Benchmark for cubic Cs3AlF6 (Fm-3m)

### Lattice constant a
| source | value | notes |
|---|---|---|
| experiment | 9.323 Å | diffraction |
| DFT-r2SCAN | 9.265 Å | calculated |
| DFT-PBEsol | 9.219 Å | calculated |

### Volume
| source | value | notes |
|---|---|---|
| experiment | 20.26 Å³/atom | diffraction |
| r²SCAN+rVV10 | 19.39 Å³/atom | calculated |
| MACE-MPA-0 (machine-learned potential) | 20.96 Å³/atom | calculated |
| DFT-PBE | 20.95 Å³/atom | calculated |
| SevenNet-l3i5 (machine-learned potential) | 20.93 Å³/atom | calculated |
| DFT-PBEsol | 19.59 Å³/atom | calculated |
| RPBE | 22.2 Å³/atom | calculated |
| PET-MAD-S 1.6 (machine-learned potential) | 19.79 Å³/atom | calculated |
| DFT-r2SCAN | 19.88 Å³/atom | calculated |